First-principles data

LaScPd2In2 (P-3m1) by DFT-r2SCAN -> density ρ 7.732 g/cm3, mean NN distance 2.890 angstrom, cell length a 4.707 angstrom, c 7.012 angstrom, average distance d$_{avg}$ from In to the 10 nearest atoms 3.051 angstrom
PbFCl-type NdSF by DFT-PBEsol -> density ρ 6.302 g/cm3, mean NN distance 2.609 angstrom, cell length a 3.891 angstrom, c 6.799 angstrom, average distance d$_{avg}$ from S to the 13 nearest atoms 3.100 angstrom; vs lab value: density 6.1 g/cm³ (tetragonal PbFCl type, 298 K, directly measured, not X-ray), a = 3.939, c = 6.916 Å (single crystal, 293 K, single-crystal X-ray diffraction)
Mo$_2$VTiSe$_4$Te$_4$ (P3m1), superlattice with 1/1 periodicity by r²SCAN+rVV10 -> density ρ 6.550 g/cm3, mean NN distance 2.618 angstrom, cell length a 3.491 angstrom, c 26.82 angstrom, average distance d$_{avg}$ from Ti to the 6 nearest atoms 2.650 angstrom, average distance d$_{avg}$ from V to the 6 nearest atoms 2.536 angstrom
Ba$_3$GeO (Pm$\bar{3}$m) by DFT-r2SCAN -> density ρ 5.369 g/cm3, mean NN distance 2.907 angstrom, cell length a 5.370 angstrom, average distance d$_{avg}$ from Ge to the 12 nearest atoms 3.797 angstrom
TiHfBr$_3$Cl$_3$ (P31m), superlattice with 3/3 periodicity by r²SCAN+D3(BJ) -> density ρ 4.313 g/cm3, mean NN distance 2.525 angstrom, cell length a 6.513 angstrom, c 18.00 angstrom, average distance d$_{avg}$ from Br to the 2 nearest atoms 2.616 angstrom, average distance d$_{avg}$ from Cl to the 2 nearest atoms 2.464 angstrom
GaInV$_4$C$_2$ (P$\bar{3}$m1), superlattice with 2/2 periodicity by DFT-r2SCAN -> density ρ 6.826 g/cm3, mean NN distance 2.216 angstrom, cell length a 2.969 angstrom, c 26.28 angstrom, average distance d$_{avg}$ from Ga to the 12 nearest atoms 2.830 angstrom, average distance d$_{avg}$ from In to the 12 nearest atoms 2.938 angstrom
Cd$_3$CoMg$_2$ (R$\bar{3}$m) by DFT-PBEsol -> density ρ 6.542 g/cm3, mean NN distance 2.793 angstrom, cell length a 5.524 angstrom, c 12.82 angstrom, average distance d$_{avg}$ from Cd to the 6 nearest atoms 2.730 angstrom
Ir2SnGe (P-3m1), 2 + 2 superlattice by DFT-r2SCAN -> density ρ 13.37 g/cm3, mean NN distance 2.609 angstrom, cell length a 3.836 angstrom, c 11.23 angstrom, average distance d$_{avg}$ from Sn to the 6 nearest atoms 2.658 angstrom, average distance d$_{avg}$ from Ge to the 6 nearest atoms 2.587 angstrom
KTO (Pm$\bar{3}$m) by DFT-HSE06 -> density ρ 7.020 g/cm3, cell length a 3.987 angstrom, average distance d$_{avg}$ from Ta to the 6 nearest atoms 1.994 angstrom; vs lab value: density 7.012 g/cm³ (cubic perovskite), a = 3.989 Å (single crystal)
GdCsSe$_2$ (R$\bar{3}$m) by DFT-PBEsol -> density ρ 5.832 g/cm3, mean NN distance 3.055 angstrom, cell length a 4.233 angstrom, c 24.67 angstrom, average distance d$_{avg}$ from Se to the 3 nearest atoms 2.892 angstrom
CoHfB$_3$ (Cmcm) by DFT-r2SCAN -> density ρ 9.869 g/cm3, mean NN distance 1.961 angstrom, cell length a 3.300 angstrom, lattice parameter b 17.77 angstrom, c 3.098 angstrom, average distance d$_{avg}$ from Hf to the 12 nearest atoms 2.460 angstrom
Fe4Co2MnNi (Pmmm), 1 + 1 superlattice by DFT-PBEsol (remark: doubtful) -> density ρ 8.912 g/cm3, mean NN distance 2.455 angstrom, cell length a 2.460 angstrom, lattice parameter b 3.486 angstrom, c 9.884 angstrom, average distance d$_{avg}$ from Ni to the 12 nearest atoms 2.475 angstrom
Pd$_4$W (I4/m) by DFT-r2SCAN -> density ρ 13.61 g/cm3, mean NN distance 2.718 angstrom, cell length a 6.224 angstrom, c 3.838 angstrom, average distance d$_{avg}$ from W to the 12 nearest atoms 2.747 angstrom